formula	space group	system	functional	result	measured
BaFeO₃	Pnnm, no. 58	-	r2SCAN+U	atomic volume 13.5 Å³/atom	BaFeO3 (R3m): volume = 13.08 Å³/atom (293 K, diffraction)
InNbTe₂	P6̄m2, no. 187	-	DFT (r2SCAN)	formation energy -0.38 eV atom⁻¹	-
NaCoS₂	I4̄2d, no. 122	-	DFT (r2SCAN)	largest atom-resolved magnetic moment 1.61 Bohr magnetons; μ0M 0.00 T; magnitude of the spin polarisation of the Fermi-level density of states 0.0 %; energy gain of the FM state over the most stable alternative spin configuration -151 meV per magnetic atom	-
Lu₂O₃	R3̄c, no. 167	non-spin-polarized	hybrid DFT (HSE06)	formation energy -3.63 eV atom⁻¹	Lu2O3 (Ia-3): formation enthalpy = -1878 kJ/mol (powder, 298 K, combustion calorimetry)
Ag₂PdBr₃Cl₃	P31m, no. 157	-	DFT (r2SCAN)	formation energy -0.48 eV atom⁻¹	-
Ba₄Fe₃ZrO₁₂	Im3̄, no. 204	-	r2SCAN+U	atomic volume 13.1 Å³/atom	-
GdCrC₂	P6₃/mmc, no. 194	-	DFT (r2SCAN)	atomic volume 12.3 Å³/atom	-
BiSb₃Te₆	R3m, no. 160	-	r2SCAN+rVV10	shear modulus of elasticity 20 GPa; tensile modulus 49 GPa	BiSb3Te6 (alloy, R-3m): shear modulus = 20 GPa (ultrasonic pulse-echo); Bi0.5Sb1.5Te3 (alloy, R-3m): Young's modulus = 45 GPa (polycrystal, ball milled, spark plasma sintered, grain size about 63 um, PEM)
Eu2O2Te	I4/mmm	-	DFT (r2SCAN)	mass density 7.27 g/cm³; energy of cohesion 5.15 eV atom⁻¹; DOS at EF 1.03 per eV per atom	-
NaLa(CO₃)₂	Pmc2₁, no. 26	-	DFT-PBE	formation energy -2.12 eV atom⁻¹	-
VSiP	C2/m, no. 12	-	DFT (r2SCAN)	shear modulus of elasticity 96 GPa; tensile modulus 233 GPa	-
VO(OH)	P1̄, no. 2	-	r2SCAN+U+rVV10	net magnetic moment μ 0.00 Bohr magnetons per atom	-